ordered Mg₀.₅Zn₀.₅Br₂ in C2/m, no. 12, isolated sheet, 3 layers thick
functional: PBEsol+D3(BJ)
ionization potential (IP): 7.1 eV

indium gallium aluminum phosphide In₄GaAlP₆ in Cm, no. 8
functional: HSEsol
computed energy gap: 1.6 eV

Ta2Si in I4/mcm, (100) surface, 9.2 Å film
functional: PBEsol
average distance from each atom to its closest neighbor: 2.582 Å
distance between the top and bottom atomic planes of the slab: 7.497 Å
shortest interatomic distance: 2.518 Å

indium scandium oxide InScO₃ in C2/m, no. 12, (100)-oriented surface, 23.0 Å thick layer
functional: PBEsol
surface energy γ: 1.0 J/m2

aluminum tantalate (AlTaO₄) in I4̄m2, no. 119
functional: HSE06@PBE
computed energy gap: 4.1 eV

tin platinum selenide SnPtSe₄ in C2/m, no. 12, isolated sheet, 2 layers thick
functional: LDA
harmonic mean of the directional hole effective masses: 0.416 m_e

tantalum niobium nitride TaNbN in P4/nmm, no. 129
functional: PET-OMat-S (machine-learned potential)
E_form: -0.7 eV per atom

V₂CO₂ in I4̄m2, no. 119, isolated sheet, 3 layers thick
functional: PBE+D3(BJ)
computed energy gap: 0.0 eV

PbCdTe2 in R3m, sheet, 2 layers
functional: HSE06@PBE
remark: doubtful: the k-mesh, or the interpolation on it, may be too coarse
computed energy gap: 1.3 eV

wurtzite Si₀.₅Ge₀.₅ in P6₃mc, no. 186, Al_Si center, 1 out of 18
functional: PBEsol
substitutional energy: 0.4 eV

ordered PbZr₀.₅Ti₀.₅O₃ in P4mm, no. 99, Va_Pb⁰ center (site 2 of 2), 30-site supercell
functional: PBE
computed maximum gap around the Fermi energy: 1.648 eV
computed energy gap between occupied and unoccupied states: 0.000 eV

ordered W₀.₇₅Mo₀.₂₅Se₂ in Pmm2, no. 25, Va_Se⁰ center (site 3 of 4), 24-site supercell
functional: rev-vdW-DF2
average outward breathing displacement of the defect's nearest neighbours: -0.081 Å
maximum atomic displacement in the host lattice: 0.100 Å

Zn2SeTe in Pm
functional: PBEsol
lattice parameter a: 7.144 Å
cell length b: 4.142 Å
lattice parameter c: 10.11 Å

SnCdSeTe in R3m, no. 160, Sn_Se⁰ center, 28-site supercell
functional: PBE
average DOS within approximately ±0.4 eV of the Fermi level: 0.234 states/eV per atom

scandium chromium carbide ScCrC₂ in P6₃/mmc, no. 194, (112̄0)-oriented surface, 6.5 Å thick layer
functional: PBE
remark: doubtful
WF: 3.8 eV

intermetallic Ta₃WMo₂ in Amm2, no. 38
functional: PET-OMAD-S (machine-learned potential)
lowest q = 0 optical phonon frequency ν_opt (minus sign if imaginary): 101.8 cm-1

ordered NiAs₀.₅Sb₀.₅ in P6̄m2, no. 187, Asᵢ⁰ center, 32-site supercell
functional: PBEsol
average DOS within approximately ±0.4 eV of the Fermi level: 0.538 states/eV per atom

ordered Sn₀.₅Ge₀.₅O₂ in P2/c, no. 13, Va_Sn⁰ center, 24-site supercell
functional: r²SCAN
computed maximum gap around the Fermi energy: 1.169 eV
computed energy gap between occupied and unoccupied states: 0.217 eV

intermetallic TiWAl₄ in Amm2, no. 38
functional: PBE
average DOS within approximately ±0.4 eV of the Fermi level: 0.578 states/eV per atom

lithium hexafluorostannate (Li₂SnF₆) in P3̄1m, no. 162, (101̄0)-oriented surface, 17.5 Å thick layer
functional: HSE06
computed lowest direct band-gap energy E_dir: 7.824 eV

rocksalt lead selenide
functional: PET-OMAD-S (machine-learned potential)
cell volume per atom: 28 Å³/atom
observed: volume = 28.71 Å³/atom (diffraction)

Mn₂NF in R3̄m, no. 166
functional: PBE
remark: not the ground state
average DOS within approximately ±0.4 eV of the Fermi level: 0.594 states/eV per atom
near-EF spin polarization: 8.03 %
largest atomic spin magnetic moment: 2.581 μB

MoSSe, As_S center in a sheet, with 14.3% arsenic
functional: PBEsol
z_max − z_min of the atomic positions: 3.450 Å
⟨d⟩ from the doped site to its 3 NNs: 2.556 Å
relative change in area per atom: 0.501 %

Heusler LiAg₂In, Mn_Li center, 1 out of 8
functional: PBEsol
average DOS within approximately ±0.4 eV of the Fermi level: 0.321 states/eV per atom
near-EF spin polarization: -8.65 %
total magnetization of the cell: 4.234 μB
largest atomic spin magnetic moment: 3.962 μB